Simulation summary

PBEsol predicts that the (11-20) surface of BeZnS2 (R3m) (7.2 Å film) has an average nearest-neighbor distance ⟨d$_{NN}$⟩ of 2.106 Å, a slab thickness between the outermost nuclei of 6.016 Å and a minimum atomic pair distance r$_{min}$ of 2.025 Å. optB88-vdW gives a Re atom occupying a Mo lattice site (ReMo) in WMoS$_4$ (Pmma, #51) (1-in-4 replacement) (remark: doubtful: it includes the strain energy of another functional's geometry) a ΔE$_{sub}$ of 1.87 eV. r2SCAN+D3(BJ) predicts that BaCu$_2$As$_2$ (100) (I4/mmm, #139) (d$_{slab}$ = 6.3 Å) has an electronic DOS in a window of about ±0.2 eV centered on the Fermi energy of 0.584 states/eV per atom. EAM (force field) gives Ni2Cu3 (C2/m) a bulk modulus of 154 GPa. PBEsol gives Si$_5$Ge$_3$ (P-43m, #215) a maximum zone-centre phonon frequency ω$_{max}$ of the modelled cell of 465.4 cm^-1. r2SCAN+D3(BJ) gives Bi substituting for Te (next to 2 Cd, 1 Mg and 1 Zn) in MgCd2ZnTe4 (Amm2) (1 in 16) (remark: doubtful: the moment doesn't fit the electron count, so bands are partly filled on this k-mesh) a theoretical largest energy gap near the Fermi level of 0.974 eV and a theoretical energy gap between occupied and unoccupied states of 0.000 eV. LDA gives a freestanding sheet of Pt$_2$S$_2$SeTe (P3m1, #156) (2-layer) (remark: doubtful) an electronic DOS in a window of about ±0.2 eV centered on the Fermi energy of 0.179 states/eV per atom. Experimentally, CrPS4 (C2/m) has an optical gap of 1.4 eV (optical absorption edge). rev-vdW-DF2 gives CrPS$_4$ (C2/m, #12) a theoretical VBM–CBM gap of 0.52 eV. PBE+D3 predicts that a neutral In-on-Te antisite (InTe) (next to 3 Ga) in InGa$_3$Te$_2$Se$_2$ (P3m1, #156) (vs. pure elements, 32 atoms/cell) (remark: doubtful: it includes the strain energy of another functional's geometry) has a ΔE$_f$ of 1.81 eV. PBE gives In5GaPSb5 (Cm) a cell parameter a of 15.11 Å, a b lattice parameter of 4.565 Å, a lattice constant c of 12.92 Å, a mass density of 5.293 g cm⁻³, an average nearest-neighbor distance ⟨d$_{NN}$⟩ of 2.720 Å and an angle between the a and c axes of the conventional cell of 115.3 degrees. PBE gives the (11-20) surface of ZnGePAs (R3m) (6.0 Å film) an electronic DOS in a window of about ±0.2 eV centered on the Fermi energy of 0.415 states/eV per atom. PBE gives a neutral Al monovacancy (VAl) (site 2 of 8) in Al$_8$P$_7$As (R3m, #160) (vs. pure elements, 48 atoms/cell) a ΔE$_f$ of 4.99 eV.